Computed values

ordered Mg₀.₅Zn₀.₅O (P3m1) / revPBE / calculated lowest direct bandgap: 1.808 eV; vs expt.: Mg0.5Zn0.5O (alloy, P63mc): band gap = 4.5 eV (film)
strontium lutetium copper sulfide (SrLuCuS₃) (Cmcm) / revPBE / calculated lowest direct bandgap: 1.546 eV
ordered Ge₀.₅Si₀.₅O₂ (P2₁) / PBE / ΔH_f: -2.20 eV atom⁻¹
ordered Pt₂Ge₀.₅Sn₀.₅ (P-6m2) / r²SCAN / ΔH_f: -0.23 eV atom⁻¹
O2 Pb1 Se1 Zr1 (P4mm), +2% biaxial strain in the (100) plane / PBE / unit-cell parameter c: 6.282 Å / mass density: 6.620 g/cm3 / average nearest-neighbor distance: 2.312 Å / shortest bond length from Se to its first coordination sphere: 2.623 Å / longest Se–neighbour distance in the first coordination sphere: 2.623 Å / ε_⊥ (normal to the (100) plane): -1.556 %
Ag1 Bi1 Ge2 P4 (I-4) / PET-OMat-S (machine-learned potential) / C11: 90.00 GPa / C12: 55.48 GPa / C13: 49.27 GPa / C33: 53.75 GPa / C44: 15.17 GPa
Ba2CdOsO6 (Fm-3m), at 3 GPa / WC / net spin moment: 0.20 μB per atom
chalcopyrite CuInSe₂ / PBE0+D3(BJ) / calculated band-gap energy: 1.24 eV; vs expt.: band gap = 1.04 eV (chalcopyrite)
In2GaAlO6 (Cm) / r²SCAN (remark: doubtful) / orientationally averaged effective hole mass (harmonic average): 3.474 m₀
C2 Hf1 Mo1 N2 Zr2 (Cm), +2.25% biaxial strain in the (001) plane / LDA / near-Fermi-level density of states (DOS, window half-width ≈ 0.2 eV): 0.491 states/eV per atom
S2 Sc2 Se1 (P-3m1) / PBE+D3(BJ) / C33: 39.88 GPa / C44: 0.65 GPa / Poisson's ratio ν_H in the Hill approximation: 0.417
ordered Hf₀.₂₅Zr₀.₇₅Se₂ (P1) / PBE / calculated lowest direct bandgap: 0.766 eV
titanium niobium carbide (TiNbC₂) (P4/mmm) / LDA / ΔH_f: -0.85 eV atom⁻¹
sodium iridium oxide (Na₂IrO₃) (C2/m) / PBE / atomic volume: 11.7 Å^3/atom
ordered GeS₀.₄Se₀.₆ (Immm), at 0.5 GPa / PBEsol / a: 3.856 Å / cell parameter along the b axis: 5.463 Å / unit-cell parameter c: 19.29 Å / mass density: 5.429 g/cm3 / average nearest-neighbor distance: 2.705 Å
As1 Br6 Cs2 Cu1 (P4/mmm) / PBEsol (remark: doubtful) / near-Fermi-level density of states (DOS, window half-width ≈ 0.2 eV): 0.171 states/eV per atom
NaVO2 (C2/m), +0.8% biaxial strain in the (100) plane / r2SCAN+rVV10 / net spin moment: 0.00 μB per atom
WTaSe3Te (P3m1) / vdW-DF (remark: doubtful: it includes the strain energy of another functional's geometry) / ΔH_f: -0.37 eV atom⁻¹
FeCoPtNi intermetallic (Pmmm), -1.6% biaxial strain in the (010) plane / EAM (force field) / strain energy per atom: 2.655 meV/atom / average in-plane normal stress (+ tensile, − compressive): -2.396 GPa
HfGeSi2N4O2 (P1) / MACE-MPA-0 (machine-learned potential) (remark: without LO-TO splitting) / maximum zone-center phonon frequency (no LO-TO splitting): 905 cm^-1
ZrNb7N8 (Cmmm) / r²SCAN / near-Fermi-level density of states (DOS, window half-width ≈ 0.4 eV): 0.430 states/eV per atom
ordered WS₀.₇₅Te₁.₂₅ (P3m1) / LDA / atomic volume: 21.2 Å^3/atom
tungsten rhenium oxide (WReO₆) (P4/mmm) / PBE (remark: doubtful) / ΔH_f: -1.87 eV atom⁻¹
InBNP (R3m) / PET-MAD-S 1.6 (machine-learned potential) (remark: without LO-TO splitting) / maximum zone-center phonon frequency (no LO-TO splitting): 916 cm^-1